Ti4AlGeN2 (P-6m2), (11-20) surface, 4.5 Å film; HISS; density of states within about 0.2 eV of the Fermi energy: 0.396 states/eV per atom
L12 TiPt3 (#221), Na on the Pt site (Na_Pt), 1 out of 24; GAM; density of states within about 0.4 eV of the Fermi energy: 0.986 states/eV per atom
Hf4PtSe6Te4 (#156), neutral Hf monovacancy (V_Hf) (site 4 of 4), 45-site supercell, all Δμ = 0 relative to the elemental phases; r2SCAN+SOC (remark: doubtful: it includes the strain energy of another functional's geometry); energy of formation: 4.85 eV
AlPS3Se (P1), As substituting for S (site 2 of 3), 1 in 18; DFT-HSE06; a-axis length: 5.672 Å; lattice parameter b: 5.806 Å; lattice parameter c: 5.973 Å; average distance from the impurity site to the 2 nearest atoms: 2.382 Å; change in average atomic volume: 0.745 %
MnCo5Zn2 (#139), (100) face, t_film = 4.0 Å; SevenNet-l3i5 (machine-learned potential); surface energy: 1.30 J/m²
BaCaCdAs2 (Cmc21), (010) surface, 8.8 Å film; HISS; calculated electronic band gap: 1.22 eV
Ni7Sn (Fm-3m), Pt substituting for Ni (next to 12 Ni), 1 in 28; DFT-PBEsol; density of states within about 0.4 eV of the Fermi energy: 1.351 states/eV per atom; spin polarisation near the Fermi level: -33.32 %; largest local magnetic moment (spin contribution): 0.585 μ_B
MAX-phase niobium gallium carbide, (11-20) face, t_film = 7.8 Å; DFT-r2SCAN; WF: 3.55 eV
La2CoMnO6 (R-3); DFT-r2SCAN; magnetization M: 0.60 μB/atom [experimental value: La2CoMnO6 (P21/c): saturation moment per atom = 0.568 μB (powder, 5 K, vibrating-sample magnetometry at 5 T)]
V12Al3Ge (#47), neutral vanadium-on-Al antisite defect (site 2 of 2), supercell of 32 atoms; WC; density of states within about 0.4 eV of the Fermi energy: 1.290 states/eV per atom
ZrSnTe4 (#10); DFT (LDA); formation energy per atom: -0.47 eV atom⁻¹
InCuFe2Se4 (#121), Cd on the In site (Cd_In), 1 out of 4; r2SCAN+rVV10; calculated electronic gap between occupied and empty levels: 0.000 eV